crystal & space group & system & functional & remark & calculated direct band gap [eV] & experiment \\
\hline
InF3 & R-3c, no. 167 & - & HSEsol & - & 6.37 & band gap = 8.2 eV \\
ilmenite-type NaBiO3 & - & structure relaxed at the r²SCAN level & HSE06 with spin-orbit coupling & - & 2.75 & - \\
calcite-type GaBO3 & - & - & HSE06 & - & 6.20 & - \\
K2CuGa3Se6 & C2/c, no. 15 & - & PBEsol & - & 1.21 & - \\
Ba3GeS5 & Pnma, no. 62 & - & r2SCAN0 & - & 4.32 & band gap = 3.0 eV (orthorhombic, single crystal) \\
cubic Mg2Ge & - & structure relaxed at the r²SCAN level & B3LYP & - & 2.16 & smallest direct gap = 1.64 eV (antifluorite, E0 transition at k = 0, tentative assignment, electroreflectance) \\
Zn3P2S8 & P-4n2 & on the r2SCAN structure & CAM-B3LYP & - & 6.46 & band gap = 3.12 eV (optical) \\
body-centered tetragonal NbO2 & I41/a, no. 88 & - & PBE+D3 & - & 0.59 & - \\
Ba2HgS5 & Pnma, no. 62 & - & HSEsol & - & 2.67 & - \\
KAg2SbS4 & I-42m, no. 121 & structure relaxed with r2SCAN+rVV10 & DD-r2SCANH with spin-orbit coupling & - & 2.39 & - \\
AgAlTe2 & I-42d, no. 122 & structure relaxed with r2SCAN+rVV10 & mTASK & - & 2.84 & band gap = 2.2 eV (chalcopyrite) \\
chalcopyrite CuGaS2 & - & structure relaxed at the r²SCAN level & CAM-B3LYP & - & 4.89 & band gap = 2.43 eV (chalcopyrite) \\
zinc-blende CdTe & - & - & revTPSS & - & 0.90 & band gap = 1.5 eV (sphalerite, at Γ) \\
Ca5(BO3)3F & Cm, no. 8 & structure relaxed at the r²SCAN level & DD-RSH-CAM & - & 8.36 & - \\
chalcopyrite CuAlTe2 & - & structure relaxed with r2SCAN+rVV10 & r2SCANh & - & 2.32 & band gap = 2.06 eV (chalcopyrite, 300 K) \\
perovskite KNiF3 & - & - & HSE06 & - & 6.19 & band gap = 6.2 eV (cubic perovskite, approximate value) \\
hashemite (BaCrO4) & - & structure relaxed at the r²SCAN level & PBE0 & - & 5.18 & band gap = 2.63 eV \\
alpha-SrTa2O6 & - & - & HSEsol & - & 4.85 & band gap = 4.4 eV (orthorhombic) \\
zinc-blende BP & - & structure relaxed at the r²SCAN level & PBEsol-1/2 & - & 3.82 & BP (F-43m): smallest direct gap = 4.25 eV (film, photo- and electroreflectance) \\
CdIn2S4 & Fd-3m, no. 227 & - & optB88-vdW & - & 1.07 & smallest direct gap = 2.62 eV (300 K, absorption) \\
rock-salt MgO & - & - & HSE06 & - & 6.56 & band gap = 7.7 eV (rock salt) \\
paraelectric SbSI & Pnma, no. 62 & structure relaxed with r2SCAN+rVV10 & CAM-B3LYP & - & 4.84 & smallest direct gap = 1.88 eV (paraelectric, along c, 298 K, E parallel to c, absorption edge) \\
Ba5(BO3)3F & Pnma, no. 62 & - & HSE06 & - & 5.60 & optical gap = 5.42 eV (orthorhombic, Sr5(BO3)3F type, single crystal, 80 K, optical absorption) \\
Cs2CdSn3Se8 & P212121 & on the r2SCAN+rVV10 structure & HSE06 with spin-orbit coupling & - & 1.93 & band gap = 2.16 eV (orthorhombic) \\
demicheleite-(I) (BiSI) & Pnma & - & r2SCAN0 & - & 3.50 & smallest direct gap = 1.63 eV (room-temperature photoluminescence peak) \\
orthorhombic Ta3N5 & - & structure relaxed at the r²SCAN level & LC-ωPBE & - & 7.31 & - \\
B-type Sm2O3 & - & structure relaxed at the r²SCAN level & G₀W₀@r2SCAN & 4f levels left out & 6.02 & Sm2O3 (B-form, C2/m): optical gap = 5.04 eV (film, 298 K, UV absorption edge) \\
ScSI & Pmmn, no. 59 & - & LAK & - & 2.29 & - \\
Cs4Ge(P2Se6)2 & Pca21, no. 29 & structure relaxed with r2SCAN+rVV10 & G₀W₀@HSE06 & - & 2.93 & - \\
perovskite LaRhO3 & - & structure relaxed at the r²SCAN level & DD-RSH-CAM with spin-orbit coupling & - & 2.57 & band gap = 1.6 eV \\
Tl3VS4 & I-43m, no. 217 & structure relaxed with r2SCAN+rVV10 & PBE0 & - & 3.43 & band gap = 1.76 eV (cubic, photoconductivity) \\
orthorhombic LiGaSe2 & - & - & MS2 & - & 2.67 & band gap = 3.65 eV (single crystal, 298 K) \\